Computed values

Calculations on MgZnO2 (R3m) (under +3% of biaxial strain in the (0001) plane ({111} on the underlying cubic axes)) with mBJ yield a calculated maximum bandgap in the neighbourhood of the Fermi energy of 3.302 eV and a calculated HOMO-LUMO gap of 3.302 eV. As measured, MgZnO2 (alloy, P63mc) has a band gap of 4.5 eV (film).
With LDA (VWN), we obtain for the (311) surface of Cu (Fm-3m) (10.7 Å film) a D(E) averaged from about 0.2 eV below to about 0.2 eV above EF of 0.289 states/eV per atom.